GeSi<sub>6</sub>C<sub>3</sub> in R3m, P = 4.5 GPa; r2SCAN+rVV10; volume 13.0 Å³/atom
TaSn<sub>2</sub>S<sub>3</sub>Se<sub>3</sub> in P3m1; rev-vdW-DF2; volume 23.3 Å³/atom
TiCr<sub>2</sub>AlC<sub>2</sub> in P6<sub>3</sub>/mmc; PBEsol; volume 10.6 Å³/atom
ScHfN in P-6m2, at 10 GPa; SCAN+rVV10; volume 14.2 Å³/atom
Ta3TiW2Pt2 in I4mm; EAM (force field); volume 17.0 Å³/atom
Y<sub>5</sub>SiS<sub>4</sub> in I4/m; PBEsol; volume 21.1 Å³/atom
C<sub>4</sub>H<sub>10</sub>N<sub>2</sub>O<sub>4</sub> in Pccn, under biaxial strain of +2% in the (010) plane; r2SCAN+D3(BJ); volume 8.5 Å³/atom; vs expt.: unstrained C4H10N2O4 (Pccn): volume 8.60 Å³/atom (293 K, diffraction)
CdPbTeO<sub>6</sub> in P312; r2SCAN; volume 13.0 Å³/atom
HgPb<sub>2</sub>Sn<sub>2</sub>Te<sub>5</sub> in R3m; TM; volume 31.3 Å³/atom
LaFeO<sub>3</sub> in Imma; r2SCAN; volume 12.1 Å³/atom; vs expt.: LaFeO3 (Pnma): volume 12.11 Å³/atom (diffraction)
Ta3W2Mo3 in Pmmm, -1% biaxial strain in the (001) plane; MACE-MPA-0 (machine-learned potential); volume 16.4 Å³/atom
Zr<sub>2</sub>Ta<sub>3</sub>Cr in R-3m; rMS-RPBEl; volume 18.7 Å³/atom